{"compound": "monoclinic CoPSe", "space_group": "P2_1/c", "system": "(100) in-plane biaxial strain of -1.2%", "method": "HSEsol", "computed direct band gap [eV]": 1.514}
{"compound": "monoclinic CrLi2I4", "space_group": "C2/m", "method": "HSE06", "average distance from the I site to the atoms in its nearest-neighbour shell [Å]": 2.977}
{"compound": "rhombohedral Ti3HfC2N2", "space_group": "R-3m", "method": "LDA", "remark": "doubtful: it includes the strain energy of another functional's geometry", "ΔEf [eV per atom]": -1.55}
{"compound": "monoclinic Cu2Cd3Ca2", "space_group": "C2/m", "system": "(001) in-plane biaxial strain of -1.6%", "method": "PET-OMat-S (machine-learned potential)", "elastic strain energy [meV/atom]": 2.453, "average in-plane stress (tensile positive) [GPa]": -1.122}
{"compound": "triclinic Ga3InPAs2Sb", "space_group": "P1", "method": "HSE06", "density [g cm⁻³]": 5.237, "avg. NN distance rNN [Å]": 2.463, "unit-cell parameter a [Å]": 5.838, "b-axis length [Å]": 5.840, "length of lattice vector c [Å]": 7.123, "⟨dNN⟩ (In site, 4-fold coordination) [Å]": 2.640}
{"compound": "hexagonal SnAgY", "space_group": "P6_3mc", "system": "(0001) in-plane biaxial strain of +2.4%", "method": "WC", "computed bandgap [eV]": 0.00}
{"compound": "tetragonal Cu2Sb2O2SSe", "space_group": "P4mm", "method": "r2SCAN+D3(BJ)", "ΔEf [eV per atom]": -0.71}
{"compound": "rhombohedral Mg3HgSe2Te2", "space_group": "R3m", "method": "MACE-MPA-0 (machine-learned potential)", "softest optical mode frequency at q = 0 (negative if unstable) [1/cm]": 23.59}
{"compound": "tetragonal Zr2Ba2N5", "space_group": "P4/mmm", "method": "LDA", "DOS within ~0.2 eV of EF [states/eV per atom]": 0.672}
{"compound": "zinc blende SiC", "system": "(111) in-plane biaxial strain of +1%", "method": "PBEsol", "remark": "without LO-TO splitting", "maximum zone-center phonon frequency (no LO-TO splitting) [1/cm]": 783, "lab value": "unstrained SiC (3C (zinc blende), F-43m): highest zone-centre phonon 797.5 cm⁻¹ (292 K, FTIR reflectance)"}
{"compound": "monoclinic Mn2CaK2Te4", "space_group": "Cm", "method": "r2SCAN", "remark": "doubtful", "harmonic average of the effective mass of holes over crystal directions [mₑ]": 0.722}
{"compound": "Al7N5As2", "space_group": "R3m", "method": "MACE-MPA-0 (machine-learned potential)", "shear modulus (VRH average) [GPa]": 26.20, "isotropic Young's modulus in the Voigt–Reuss–Hill (VRH) scheme [GPa]": 71.74, "elastic constant C11 [GPa]": 187.4, "elastic constant C12 [GPa]": 71.96, "elastic constant C13 [GPa]": 42.61, "elastic constant C33 [GPa]": 146.1}
{"compound": "LaAuCuGa2", "space_group": "P4/nmm", "method": "PBEsol+D3(BJ)", "DOS within ~0.2 eV of EF [states/eV per atom]": 0.596}
{"compound": "trigonal Zn2PbSrO2S2", "space_group": "P3m1", "system": "uniaxially strained by -1.2% along [11-20]", "method": "HSE06", "computed bandgap [eV]": 3.34}
{"compound": "monoclinic Ga4CdO7", "space_group": "C2/c", "method": "PBEsol", "remark": "doubtful", "harmonic average of the effective mass of holes over crystal directions [mₑ]": 1.489}
{"compound": "orthorhombic Cu3AsS4", "space_group": "Pmm2", "method": "PBEsol", "remark": "doubtful: it relaxed to a cell whose proportions differ from the given one's by over 8%", "volume [Å³ per atom]": 18.1, "lab value": "Cu3AsS4 (Pmn21): volume 18.37 Å³/atom (diffraction)"}
{"compound": "BSc3Al3Sb7", "space_group": "R3m", "method": "PBEsol", "volume [Å³ per atom]": 29.7}
{"compound": "tetragonal Al8Co", "space_group": "I4/mmm", "method": "HSE06", "remark": "doubtful: it includes the strain energy of another functional's geometry", "ΔEf [eV per atom]": 0.00}
{"compound": "cubic Al7Pd3", "space_group": "Im-3m", "method": "r2SCAN", "volume [Å³ per atom]": 16.6}
{"compound": "tetragonal Nb2N", "space_group": "P4_2/mnm", "method": "r2SCAN", "density [g cm⁻³]": 8.080, "avg. NN distance rNN [Å]": 2.098, "unit-cell parameter a [Å]": 5.156, "length of lattice vector c [Å]": 3.089, "⟨dNN⟩ (Nb site, 3-fold coordination) [Å]": 2.157, "lab value": "Nb2N (phase not stated): density 8.31 g/cm³ (X-ray)"}
{"compound": "tetragonal ZnAuAgGeTe4", "space_group": "I-4", "method": "PBEsol", "volume [Å³ per atom]": 29.5}
{"compound": "monoclinic InAlGa4Sc2O12", "space_group": "C2", "system": "uniaxially strained by -1% along [100]", "method": "DD-r2SCANH", "computed direct band gap [eV]": 5.643}
{"compound": "Ba2AlO3Br", "space_group": "P4/nmm", "method": "MACE-MPA-0 (machine-learned potential)", "bulk modulus B0 [GPa]": 27}
{"compound": "tetragonal Ir4Ni3", "space_group": "I4/mmm", "method": "OFR2", "DOS within ~0.2 eV of EF [states/eV per atom]": 1.310}